First-principles data

Co$_3$Ni$_4$Cu [P3m1] was studied in MACE-MPA-0 (machine-learned potential), where its c$_{44}$ equals 65.29 GPa, its Hill-averaged Poisson ratio equals 0.308, its longitudinal wave velocity of the polycrystalline aggregate equals 5.830 km/s, its S-wave velocity of the polycrystalline material equals 3.072 km/s and its Θ$_D$ (elastic) equals 459.1 K.
FeAuNi2 [R-3m] was studied in EAM (force field), where its c$_{44}$ equals 37.31 GPa, its Hill-averaged Poisson ratio equals 0.378, its longitudinal wave velocity of the polycrystalline aggregate equals 3.886 km/s, its S-wave velocity of the polycrystalline material equals 1.720 km/s and its Θ$_D$ (elastic) equals 246.2 K.
CaPd$_5$ [P6/mmm] (on the lattice of CaCu5) was studied in CHGNet 0.3.0 (machine-learned potential), where its c$_{44}$ equals 110.8 GPa, its Hill-averaged Poisson ratio equals 0.370, its longitudinal wave velocity of the polycrystalline aggregate equals 6.397 km/s, its S-wave velocity of the polycrystalline material equals 2.901 km/s and its Θ$_D$ (elastic) equals 393.7 K.
Within PET-OMat-S+D3(BJ) (machine-learned potential), Al5P3As2 [I-4m2] is found to have a c$_{44}$ of 57.59 GPa, a Hill-averaged Poisson ratio of 0.275, a theoretical Vickers hardness (H$_v$, empirical model) of 6.586 GPa, a longitudinal wave velocity of the polycrystalline aggregate of 6.895 km/s, a S-wave velocity of the polycrystalline material of 3.842 km/s and a Θ$_D$ (elastic) of 460.0 K.
ilmenite-type magnesium titanate was studied in PET-OMat-S (machine-learned potential), where its c$_{44}$ equals 73.78 GPa, its Hill-averaged Poisson ratio equals 0.277, its longitudinal wave velocity of the polycrystalline aggregate equals 8.452 km/s, its S-wave velocity of the polycrystalline material equals 4.692 km/s and its Θ$_D$ (elastic) equals 709.5 K. As measured, it has a longitudinal speed of sound of 8.38 km/s (ilmenite structure, polycrystal), a transverse speed of sound of 4.49 km/s (ilmenite structure, polycrystal) and a Debye temperature of 687 K (from elastic constants, from the density and sound velocities measured by Liebermann).
Hf2Zr2CN3 [R-3m] was studied in PET-MAD-S 1.6 (machine-learned potential), where its c$_{44}$ equals 174.3 GPa, its Hill-averaged Poisson ratio equals 0.222, its longitudinal wave velocity of the polycrystalline aggregate equals 6.347 km/s, its S-wave velocity of the polycrystalline material equals 3.792 km/s and its Θ$_D$ (elastic) equals 543.9 K.
Within GGA-PBEsol, BaSrSbCl [P4/mmm] is found to have a c$_{44}$ of 10.16 GPa, a Hill-averaged Poisson ratio of 0.262, a longitudinal wave velocity of the polycrystalline aggregate of 3.489 km/s, a S-wave velocity of the polycrystalline material of 1.983 km/s and a Θ$_D$ (elastic) of 199.8 K.
Within MACE-MPA-0 (machine-learned potential), HfTa$_2$Nb$_2$N$_5$ [I4mm] is found to have a c$_{44}$ of 77.79 GPa, a Hill-averaged Poisson ratio of 0.351, a longitudinal wave velocity of the polycrystalline aggregate of 6.381 km/s, a S-wave velocity of the polycrystalline material of 3.058 km/s and a Θ$_D$ (elastic) of 458.1 K.
TiAl$_2$NbCo$_8$ [P3m1] was studied in SevenNet-l3i5 (machine-learned potential), where its c$_{44}$ equals 35.37 GPa.
Within GGA-PBEsol, Mg3Hg [Pm-3m] is found to have a c$_{44}$ of 26.01 GPa, a Hill-averaged Poisson ratio of 0.321, a longitudinal wave velocity of the polycrystalline aggregate of 3.625 km/s, a S-wave velocity of the polycrystalline material of 1.861 km/s and a Θ$_D$ (elastic) of 226.1 K.
InAl$_2$Bi$_3$ [P3m1] was studied in GGA-PBE, where its c$_{44}$ equals 17.08 GPa, its Hill-averaged Poisson ratio equals 0.281, its longitudinal wave velocity of the polycrystalline aggregate equals 3.134 km/s, its S-wave velocity of the polycrystalline material equals 1.728 km/s and its Θ$_D$ (elastic) equals 174.3 K.
Hg5STe4 [R3m] was studied in MACE-MPA-0 (machine-learned potential), where its c$_{44}$ equals 12.01 GPa, its Hill-averaged Poisson ratio equals 0.333, its longitudinal wave velocity of the polycrystalline aggregate equals 2.752 km/s, its S-wave velocity of the polycrystalline material equals 1.378 km/s and its Θ$_D$ (elastic) equals 140.5 K.
In$_3$Ga$_2$AlN$_6$ [P3m1] was studied in GFN1-xTB (tight binding), where its c$_{44}$ equals 30.19 GPa.
Within GGA-PBEsol, fcc gold is found to have a c$_{44}$ of 35.87 GPa. In experiments on it, the C44 is 41.5 GPa (fcc, single crystal, 298 K, adiabatic).
Within GGA-PBE, LiRuGa$_2$ [Fm$\bar{3}$m] is found to have a c$_{44}$ of 85.11 GPa and a Hill-averaged Poisson ratio of 0.334.
In$_3$GaSe$_3$S [P3m1] was studied in PET-OMat-S+D3(BJ) (machine-learned potential), where its c$_{44}$ equals 8.53 GPa.